First-principles data

Crystal	Symmetry	Case	Theory	Bulk modulus [GPa]	experiment
tetragonal Co6CuFe5Pt2	P4mm, #99	-	EAM (force field)	203	-
B2 AlRh	Pm-3m, #221	-	SevenNet-l3i5 (machine-learned potential)	200	-
SiGe	P3m1	-	DFT-PBEsol	82	-
RuRhAgAl	F-43m	-	SevenNet-0 (machine-learned potential)	165	-
rhombohedral Hg2SSe	R3m, #160	-	PET-OMAD-S (machine-learned potential)	53	-
trigonal CoCuNi	P3m1, #156	-	PET-OMat-S (machine-learned potential)	177	-
trigonal AlB5N6	P3m1, #156	-	PET-OMAD-S (machine-learned potential)	319	-
hcp Al	P63/mmc, #194	started as hcp	DFT-PBE	75	Al (Fm-3m): bulk modulus = 72.2 GPa (isothermal)
Al3As2P	P3m1	-	DFT-r2SCAN	81	-
In3P2As	Cc	-	PET-OMat-S+D3(BJ) (machine-learned potential)	61	-
orthorhombic CoFe2Ni2Pt3	Pmm2, #25	-	EAM (force field)	195	-
Ba2BiNbO6	P4/mmm	-	DFT-PBE	110	-
LiBiF4	R-3m	-	DFT (LDA)	58	-
rhombohedral GePd4Si3	R3, #146	-	SevenNet-0 (machine-learned potential)	111	-
orthorhombic MoO9W2	Cmmm, #65	-	PET-OMat-S (machine-learned potential)	164	-
rhombohedral AlAsGaSb	R3m, #160	-	DFT (LDA)	64	-
ReO3-type MoO3	Pm-3m, #221	-	PET-OMAD-S (machine-learned potential)	217	-
hexagonal HfN4NbTa2	P-6m2, #187	P-6m2 order with 20% unlike pairs	MACE-MPA-0 (machine-learned potential)	332	-
omega-Ti	-	-	GFN1-xTB (tight binding)	143	bulk modulus = 111 GPa (polycrystal, resonant ultrasound)
monoclinic AlGa3N2Sb2	Cm, #8	-	PET-MAD-S 1.6 (machine-learned potential)	85	-
Ga3NAs2	P3m1	-	PET-OMat-S (machine-learned potential)	72	-
rhombohedral AgNi	R-3m, #166	-	EAM (force field)	127	-
tetragonal Al2GaN4Y	P-42m, #111	on the lattice of ScGaAl2N4	DFT-PBEsol	213	-
trigonal Al6As2PSb3	P3m1, #156	-	DFT-PBEsol	63	-
tetragonal AsBiGa2	P-4m2, #115	on the lattice of Ga2AsSb	DFT-PBEsol	66	-
cubic Fe	Fm-3m, #225	-	DFT-PBE	294	Fe (α, Im-3m): bulk modulus = 170 GPa
cubic perovskite YAlO3	Pm-3m	-	SevenNet-l3i5 (machine-learned potential)	199	YAlO3 (GdFeO3-type perovskite, Pnma): bulk modulus = 192 GPa (isothermal, from high-pressure compression)
fcc Ag	-	-	DFT-r2SCAN	103	bulk modulus = 103.6 GPa (fcc, 298 K)
wurtzite AsGa	-	-	DFT-PBE	62	AsGa (F-43m): bulk modulus = 76 GPa (polycrystal, 298 K)
cubic Laves phase MgZn2	-	-	SevenNet-0 (machine-learned potential)	56	MgZn2 (P63/mmc): bulk modulus = 60.2 GPa (single crystal, Hill average of measured single-crystal elastic constants)
orthorhombic KNb2O6Sc	Amm2, #38	-	MACE-MPA-0 (machine-learned potential)	137	-
hexagonal InP	P-6m2, #187	-	PET-OMat-S (machine-learned potential)	62	InP (cubic, F-43m): bulk modulus = 71 GPa